{"compound": "Sc7NbV8O32", "space_group": "C2", "method": "r2SCAN meta-GGA", "volume per atom [Å³/atom]": 10.3}
{"compound": "NdPt3B", "space_group": "P4mm", "experimental value": "volume 16.06 Å³/atom (diffraction)", "method": "r2SCAN meta-GGA", "volume per atom [Å³/atom]": 16.4}
{"compound": "Sc3Sb2Te", "space_group": "I4/mmm", "method": "r2SCAN meta-GGA", "volume per atom [Å³/atom]": 25.5}
{"compound": "LuSb15Br48", "space_group": "Cm", "method": "HSE06+D3", "volume per atom [Å³/atom]": 31.4}
{"compound": "antiperovskite Co3ZnC", "method": "r2SCAN meta-GGA", "volume per atom [Å³/atom]": 10.3}
{"compound": "pyrochlore Gd2Sn2O7", "method": "r2SCAN meta-GGA", "volume per atom [Å³/atom]": 13.1}
{"compound": "Nb36CrSi23", "space_group": "Pmm2", "method": "GGA-PBEsol", "volume per atom [Å³/atom]": 15.6}
{"compound": "Sc2Mg2Hf", "space_group": "I4/mmm", "method": "r2SCAN meta-GGA", "volume per atom [Å³/atom]": 23.2}